First-principles data

W3TiHf2C2 (space group P3m1), (0001) plane strained biaxially by +1.5% / vdW-DF-cx / N(E) within ~0.2 eV of EF 0.977 states/eV per atom
ZrLi2Rb2Se4 (space group C222) / PET-MAD-S 1.6+D3(BJ) (machine-learned potential) / arithmetic mean of the Voigt and Reuss shear moduli 11.39 GPa / polycrystalline Young's modulus (Hill) 28.45 GPa / Poisson's ratio νH in the Hill approximation 0.249 / longitudinal sound velocity vl (polycrystalline) 3.012 km s⁻¹ / S-wave velocity of the polycrystalline material 1.740 km s⁻¹ / Debye temperature from elastic constants 187.1 K
NaYO2 (space group R-3m) / PBEsol (remark: doubtful) / direction-averaged hole mass mh (harmonic mean) 1.052 m0
SrCrO2 (space group P4/mmm) / HSE06 (remark: not the ground state) / maximum local spin moment 3.448 Bohr magnetons
In3Ni2Mn (space group P4/mmm), P = 6 GPa / r²SCAN / net magnetization 0.0 Bohr magnetons per atom
SnGaAuSe4 (space group I-4) / HSE06 / calculated energy band gap 1.4 eV
SrN6 (space group P2_1/m) / revM11 / calculated minimum direct band gap 10.35 eV / median energy of optical transitions 12.68 eV
SnCu3 (space group I4/mmm) / PBEsol+SOC / calculated energy band gap 0.0 eV; vs lab value: SnCu3 (phase not stated): band gap 0 eV (a metal, no gap)
spinel Ga2ZnO4, uniaxially strained by +1.6% along [001] / PBEsol / calculated minimum direct band gap 2.680 eV
WMo2Se6 (space group P-6m2), -3% biaxial strain in the (0001) plane / PET-OMAD-S+D3(BJ) (machine-learned potential) / elastic strain energy 26.75 meV/atom / average in-plane stress (tensile positive) -7.733 GPa
Bi2O2S (space group Pnnm), P = 3 GPa / HSE06 (remark: doubtful: the cell's symmetry or starting geometry may have kept it from a lower structure) / volume 17 A^3/atom
TiNb2TaC4 (space group P2/m) / r²SCAN / Nb-site bond length averaged over the 6 nearest neighbours 2.236 Å
YbAg2 (space group Fd-3m) / PBEsol / volume 20 A^3/atom; vs lab value: YbAg2 (Imma): volume 22.93 Å³/atom (diffraction)
TiGe2 (space group I4/mmm) / SCAN+rVV10 / volume 16 A^3/atom; vs lab value: TiGe2 (Fddd): volume 15.97 Å³/atom (diffraction)
Cr2Se3 (space group P-31c), (0001) plane strained biaxially by +2% / PBEsol / N(E) within ~0.4 eV of EF 0.346 states/eV per atom / electron spin polarization in an energy window around EF 79.49 % / maximum local spin moment 2.992 Bohr magnetons / elastic strain energy 5.571 meV/atom / average in-plane stress (tensile positive) 2.359 GPa; vs lab value: unstrained Cr2Se3 (R-3): ordered moment 2.6 μB (for Cr, 6.5 K, quoted from the magnetic structure study of Adachi et al.)
WCrN2 (space group Pmm2), (001) plane strained biaxially by +0.8% / r²SCAN / length of lattice vector a 2.778 Å / unit-cell edge length b 2.810 Å / lattice constant c 4.781 Å / density ρ 11.74 g cm⁻³ / average nearest-neighbour interatomic distance 2.113 Å / shortest W–X distance (X in the first shell) 2.116 Å
C3H6N8 (space group P-1), P = 4 GPa / HSE06+D3(BJ) (remark: doubtful) / direction-averaged hole mass mh (harmonic mean) 2.870 m0
Co7RuNi2 (space group P3m1) / PBEsol / N(E) within ~0.2 eV of EF 1.010 states/eV per atom / electron spin polarization in an energy window around EF -49.75 % / maximum local spin moment 1.675 Bohr magnetons
Sc3Y3B2N8 (space group R3m) / PBEsol (remark: without LO-TO splitting) / top zone-centre optical mode 706 cm-1
MnPd2Ga (space group Fm-3m) / PBEsol / net magnetization 1.0 Bohr magnetons per atom
murdochite-type MnMg6O8 / PBE0-1/3 / calculated energy band gap 5.8 eV
C6H3Cl3 (space group C2/c) / HSE06+D3 / mean distance between the Cl site and its first-shell neighbors 1.707 Å
BeCuSe2 (space group I-42d), uniaxially strained by -0.5% along [110] / PET-OMat-S (machine-learned potential) / volume 19 A^3/atom
AlRhRuTi (space group F-43m) / PET-OMat-S (machine-learned potential) (remark: without LO-TO splitting) / top zone-centre optical mode 310 cm-1
Pt2PSb2Cl (space group P2_1) / r²SCAN / enthalpy of formation -0.4 eV/atom
SnTiBa2O6 (space group Pmm2) / LAK (remark: doubtful: it includes the strain energy of another functional's geometry) / enthalpy of formation -3.0 eV/atom
FeMnSe2 (space group P-4m2), uniaxially strained by +1.5% along [001] / TM / net magnetization 0.9 Bohr magnetons per atom
In2Ir2Ca (space group I4/mmm), uniaxially strained by +3% along [001] / v2-sregTM / N(E) within ~0.2 eV of EF 0.461 states/eV per atom
AlCaNO (space group Pca2_1) / HSE06 / density ρ 3.057 g cm⁻³ / average nearest-neighbour interatomic distance 1.970 Å / length of lattice vector a 5.804 Å / unit-cell edge length b 7.054 Å / lattice constant c 5.152 Å / Al-site bond length averaged over the 4 nearest neighbours 1.862 Å
NbMo2Ru3 (space group P-6m2) / RPA@r2SCAN / enthalpy of formation 0.1 eV/atom
Sr2LaTaO6 (space group C2/m) / SCAN / calculated minimum direct band gap 4.420 eV
Zn2Ag2Pd (space group R-3m) / PET-OMat-S (machine-learned potential) / C44 32.74 GPa / Poisson's ratio νH in the Hill approximation 0.374 / longitudinal sound velocity vl (polycrystalline) 3.821 km s⁻¹ / S-wave velocity of the polycrystalline material 1.715 km s⁻¹ / Debye temperature from elastic constants 229.2 K